DFT results

Within DFT-PBE, cubic CsPbBr3 (space group Pm-3m) (-1.6% uniaxial strain along [111]) is found to have a cell volume per atom of 43.2 Å3/atom. When unstrained CsPbBr3 (Pm-3m) is measured, the volume is 40.45 Å³/atom (diffraction). Within HSEsol, Ca3TaO4 (space group No. 221) (with the lattice vectors of Ca3VO4) is found to have a calculated energy gap of 0.00 eV. In3GaN3As (space group Amm2) was studied in DFT-PBEsol, where its cell volume per atom equals 17.0 Å3/atom. half-Heusler TaFeSb (space group F-43m) (-1.5% uniaxial strain along [110]) was studied in GLLB-SC, where its calculated smallest valence-to-conduction band gap at the same k-point equals 2.328 eV. ZrPbSi2O8 (space group Pmmm) was studied in DFT-PBEsol, where its cell volume per atom equals 10.8 Å3/atom. hexagonal-diamond Ge (space group No. 194) was studied in rev-vdW-DF2, where its lowest ω_opt(Γ) (< 0 if imaginary) equals 47.01 cm-1. ordered CaS0.5Se0.5 (space group No. 166) was studied in DFT-PBEsol, where its cell volume per atom equals 23.8 Å3/atom. Within rev-vdW-DF2, PtCrSTe (space group No. 160) is found to have a calculated energy gap of 0.00 eV.